Calculated properties

compound	symmetry	case	experiment	theory	average volume per atom [Å³ per atom]
LiY2Cu2	P4/mbm	-	-	PBEsol	20.6
GaAl4N2P3	I-4m2	+1% uniaxial strain along [001]	-	HSE06	15.8
MgTiP2O8	C2/m	-	-	r²SCAN	10.9
Co₂Ga₂Ir₂MnZn	P4mm	-	-	r²SCAN	12.7
CdCs₂Se₃SnTe	Cm	-	-	HSE06	36.4
iron monoboride (FeB)	P6̄m2	+1.5% uniaxial strain along [1-100]	unstrained FeB (Pnma): volume 8.23 Å³/atom (300 K, diffraction)	LDA	7.8
CoFe₉Pt₂	C2/m	+3% biaxial strain in the (001) plane	-	PBEsol	12.5
Cr₄TaW₄	I4/mmm	+2% biaxial strain in the (001) plane	-	r²SCAN	14.6